DFT results

Within DFT (r2SCAN), tetragonal GaSrBS4 (P4/nbm) (remark: without LO-TO splitting) is found to have a highest optical phonon frequency at Γ of 633 cm⁻¹. Within PET-OMAD-S (machine-learned potential), half-Heusler IrTiAs (remark: without LO-TO splitting) is found to have a highest optical phonon frequency at Γ of 251 cm⁻¹. α-Ti (uniaxially strained by -0.5% along [11-20]) was studied in AM05 (remark: without LO-TO splitting), where its highest optical phonon frequency at Γ equals 193 cm⁻¹. Within SevenNet-0 (machine-learned potential), tetragonal SnHgCuNaSe4 (I-4) (biaxially strained by -1.2% in the (110) plane) (remark: without LO-TO splitting) is found to have a highest optical phonon frequency at Γ of 197 cm⁻¹. hexagonal CuY3Mg3Si2 (P-62m) was studied in PET-OMat-S (machine-learned potential) (remark: without LO-TO splitting), where its highest optical phonon frequency at Γ equals 297 cm⁻¹. Experimentally, unstrained CdO (rocksalt, Fm-3m) has a highest zone-centre phonon of 262 cm⁻¹ (infrared measurements). rock-salt CdO (biaxially strained by -2.25% in the (110) plane, cell otherwise fixed) was studied in PET-OMAD-S (machine-learned potential) (remark: without LO-TO splitting), where its highest optical phonon frequency at Γ equals 322 cm⁻¹. tetragonal Bi3Mg4Rb (P4/mmm) was studied in PET-OMat-S (machine-learned potential) (remark: without LO-TO splitting), where its highest optical phonon frequency at Γ equals 237 cm⁻¹. Within SevenNet-l3i5 (machine-learned potential), MgZn3S4 (C2/m) (on the lattice of MgCd3S4) (remark: without LO-TO splitting) is found to have a highest optical phonon frequency at Γ of 281 cm⁻¹. monoclinic Hg2Cd2Mg2TeS5 (C2) (uniaxial ε_[010] = +3%, ε_⊥ = 0) was studied in hybrid DFT (HSE06) (remark: without LO-TO splitting), where its highest optical phonon frequency at Γ equals 327 cm⁻¹. Within PET-OMAD-S (machine-learned potential), rhombohedral Al3In2Sb4As (R3m) (remark: without LO-TO splitting) is found to have a highest optical phonon frequency at Γ of 346 cm⁻¹. KSbS2 (C2/c) (+0.75% uniaxial strain along [010]) was studied in DFT (r2SCAN) (remark: without LO-TO splitting), where its highest optical phonon frequency at Γ equals 335 cm⁻¹. Within DFT (r2SCAN), V3Zn6Al2Ga (C2/m) (remark: without LO-TO splitting) is found to have a highest optical phonon frequency at Γ of 355 cm⁻¹. Ta7Pt (I4/mmm) (-0.5% uniaxial strain along [100]) was studied in DFT (r2SCAN) (remark: without LO-TO splitting), where its highest optical phonon frequency at Γ equals 191 cm⁻¹. tetragonal TiSc2SiC (P4/mmm) was studied in DFT (r2SCAN) (remark: without LO-TO splitting), where its highest optical phonon frequency at Γ equals 629 cm⁻¹. Within r2SCAN+D3(BJ), trigonal Mo2Ti2S5Te3 (P3m1) (uniaxial ε_[1-100] = +2.25%, ε_⊥ = 0) (remark: without LO-TO splitting) is found to have a highest optical phonon frequency at Γ of 426 cm⁻¹. Within DFT-PBEsol, RbK2Bi (Fm-3m) (remark: without LO-TO splitting) is found to have a highest optical phonon frequency at Γ of 108 cm⁻¹.